r2SCAN+U and HSE06 predicts that InV$_{2}$O$_{6}$ (C2, #5) (remark: has imaginary modes) has an optical dielectric constant of 5.97, a n of 2.44, a linear birefringence of 0.477, a sub-gap reflectivity R of 0.176, a high-frequency polarizability α$_{∞}$ of 14.5 Å³ per formula unit and a largest ω$_{LO}$ among the polar modes of 835 cm-1. r2SCAN+U and HSE06 gives iron orthosilicate (Fe$_{2}$SiO$_{4}$) (R$\bar{3}$, #148) an optical dielectric constant of 3.86, an ionic part of the relative permittivity of 6.20, a n of 1.97, a linear birefringence of 0.025, a sub-gap reflectivity R of 0.106 and a high-frequency polarizability α$_{∞}$ of 8.18 Å³ per formula unit. When Fe2SiO4 (Pnma) is measured, the electronic permittivity is 3.5 (along b, 295 K, oscillator fit to polarized infrared reflectance). When Fe2SiO4 (fayalite, Pnma) is measured, the size of the birefringence is 0.051 (at 589 nm). When Fe2SiO4 (olivine, Pnma) is measured, the refractive index is 1.865 (at 589 nm, mean index).